Calculations on HfSnSi2O8 (space group P1) with MACE-MPA-0 (machine-learned potential) yield a bulk modulus of 33 GPa.
With PET-OMat-S (machine-learned potential), we obtain for GaBAl6N8 (space group F-43m) a bulk modulus of 198 GPa.
Calculations on CuAu-ordered AlInAs2 (space group P-4m2) with PBE yield a bulk modulus of 58 GPa.
Measurements on Fe (Im-3m) find a bulk modulus of 170 GPa (isothermal). Calculations on bcc Fe (space group Im-3m) with PBEsol yield a bulk modulus of 225 GPa.
In the lab, MgSiN2 (Pna21) shows a bulk modulus of 184 GPa (powder). With r²SCAN+D3(BJ)-ATM, we obtain for MgSiN2 (space group P3m1) a bulk modulus of 168 GPa.
With PET-MAD-S 1.6 (machine-learned potential), we obtain for SnGe3F8 (space group C2) a bulk modulus of 14 GPa.
Calculations on Ti2Ni2GeSi (space group P21/m) with PET-OMat-S (machine-learned potential) yield a bulk modulus of 160 GPa.
With PET-MAD-S 1.6 (machine-learned potential), we obtain for GaAlNP (space group P3m1) a bulk modulus of 118 GPa.
With MACE-MPA-0 (machine-learned potential), we obtain for Sn3Si (space group P-4m2) a bulk modulus of 48 GPa.
As measured, MgAg (beta', Pm-3m) has a bulk modulus of 68.6 GPa (single crystal, 77 K, from single-crystal elastic constants). With PET-MAD-S 1.6 (machine-learned potential), we obtain for MgAg (space group R-3m) a bulk modulus of 53 GPa.
Calculations on Mg2SnGeN4 (space group Pc) with PET-OMat-S+D3(BJ) (machine-learned potential) yield a bulk modulus of 135 GPa.
Calculations on CdInGaSe4 (space group I-4) with PBEsol yield a bulk modulus of 34 GPa.
With PBE, we obtain for HfWO4 (space group P-1) a bulk modulus of 227 GPa.
With SevenNet-l3i5 (machine-learned potential), we obtain for PdNiGeSi (space group Pmn21) a bulk modulus of 145 GPa.
Calculations on Cd4ZnS3Se2 (space group R3m) with WC yield a bulk modulus of 66 GPa.
Calculations on RhCuAg2 (space group Cmmm) with PET-OMat-S (machine-learned potential) yield a bulk modulus of 128 GPa.
Calculations on Al4Sb2AsP (space group P-42m) with PET-OMat-S+D3(BJ) (machine-learned potential) yield a bulk modulus of 66 GPa.
With MACE-MPA-0 (machine-learned potential), we obtain for CoCu4 (space group C2/m) a bulk modulus of 140 GPa.
Calculations on Fe4Pt4NiPd3 (space group P1) with EAM (force field) yield a bulk modulus of 211 GPa.
Calculations on Nb5VAs2 (space group P-4m2) with PET-OMAD-S (machine-learned potential) yield a bulk modulus of 169 GPa.
Calculations on LuYPCl (space group R3m) with PET-OMAD-S (machine-learned potential) (remark: doubtful: it relaxed to a cell whose proportions differ from the given one's by over 8%) yield a bulk modulus of 47 GPa.
Calculations on TaNSe (space group P4/nmm) with PBEsol yield a bulk modulus of 197 GPa.
In the lab, GaP (F-43m) shows a bulk modulus of 88.7 GPa. With PBE, we obtain for zinc-blende GaP (space group F-43m) a bulk modulus of 78 GPa.
Calculations on Cs7KF8 (space group Fm-3m) with PET-MAD-S 1.6+D3(BJ) (machine-learned potential) yield a bulk modulus of 26 GPa.